Simulation summary

Q: What does PBE+D3 give for Mg3SrSiN4 [No. 88]?
A: The lattice constant a is 11.483 Å and the lattice constant c is 13.518 Å.
Experimentally, it has a = 11.495, c = 13.512 Å (293 K, diffraction).

Q: What does vdW-DF2 give for C14 Mn2Hf [No. 194]?
A: The lattice constant a is 4.974 Å and the lattice constant c is 8.319 Å.
Experimentally, Mn2Hf (P63/mmc) has a = 5.007, c = 8.237 Å (MgZn2 type (C14)).

Q: What does vdW-DF-cx give for cubic perovskite potassium magnesium fluoride?
A: The lattice constant a is 4.014 Å.
When it is measured, a = 3.986 Å (cubic perovskite).

Q: What does revPBE+D3 give for BaSnS2 [P21/c]?
A: The lattice constant a is 6.088 Å, the lattice constant b is 11.965 Å, the lattice constant c is 6.200 Å and the cell angle β is 97.57 degrees.
In experiments on it, a = 6.092, b = 12.162, c = 6.246 Å (monoclinic, P21/c setting, powder XRD, on the paper's own axes).

Q: What does r²SCAN+rVV10 give for Ba2ZnWO6 [Fm-3m]?
A: The lattice constant a is 8.095 Å.
As measured, it has a = 8.118 Å (powder XRD).

Task: estimate the RPBE result for Pb4V2O21Se6 [No. 43] (remark: it relaxed far from the starting structure).
Answer: lattice constant a 12.715 Å, lattice constant b 29.298 Å and lattice constant c 14.444 Å
Measurements on it find a = 12.215, b = 25.029 Å (single crystal, 296 K, single-crystal X-ray diffraction, on the paper's own axes).

Task: estimate the HSE06+D3 result for hexagonal Laves phase Fe2Sc [No. 194].
Answer: lattice constant a 5.044 Å and lattice constant c 8.104 Å
Experiment gives it a = 4.953, c = 8.093 Å (C14 MgZn2 type, polycrystal, X-ray diffraction).

Q: What does optB88-vdW give for alpha-thorium dicarbide?
A: The lattice constant a is 6.741 Å, the lattice constant b is 4.263 Å, the lattice constant c is 6.735 Å and the cell angle β is 103.85 degrees.
When it is measured, a = 6.691, b = 4.231, c = 6.744 Å (monoclinic C2/c, powder, on the paper's own axes).

Q: What does AM05 give for KInTe2O6 [No. 62]?
A: The lattice constant a is 13.361 Å, the lattice constant b is 5.853 Å and the lattice constant c is 8.569 Å.
As measured, it has a = 13.304, b = 5.834, c = 8.251 Å (298 K, diffraction, on the paper's own axes).

Q: What does optB86b-vdW give for half-Heusler MnPtSn [F-43m]?
A: The lattice constant a is 6.168 Å.
As measured, it has a = 6.263 Å (diffraction).

Task: estimate the revTPSS result for tetragonal thallium monosulfide [No. 140].
Answer: lattice constant a 7.773 Å and lattice constant c 6.858 Å
Experimentally, it has a = 7.79, c = 6.8 Å (TlSe type (B37), tetragonal, X-ray diffraction).

Task: estimate the DFT-HSE06 result for perovskite ETO [No. 221].
Answer: lattice constant a 3.895 Å
Experimentally, it has a = 3.897 Å (perovskite type).

Task: estimate the DFT-PBEsol result for antifluorite K2Se [Fm-3m].
Answer: lattice constant a 7.608 Å
As measured, it has a = 7.68 Å (fluorite, X-ray diffraction).

Task: estimate the vdW-DF2 result for In5RhCe [No. 123].
Answer: lattice constant a 4.906 Å and lattice constant c 7.867 Å
Experimentally, it has a = 4.653, c = 7.538 Å (tetragonal HoCoGa5 type, single crystal, powder x-ray diffraction).

Q: What does DFT-PBE give for α-phosphorus sesquisulfide (remark: it relaxed far from the starting structure)?
A: The lattice constant a is 11.366 Å, the lattice constant b is 10.285 Å and the lattice constant c is 16.640 Å.
In experiments on it, a = 10.456, b = 9.548, c = 13.625 Å (diffraction, on the paper's own axes).

Task: estimate the DFT-PBEsol result for η-Ni2Ti4O.
Answer: lattice constant a 11.182 Å
Experiment gives it a = 11.3 Å (E9_3).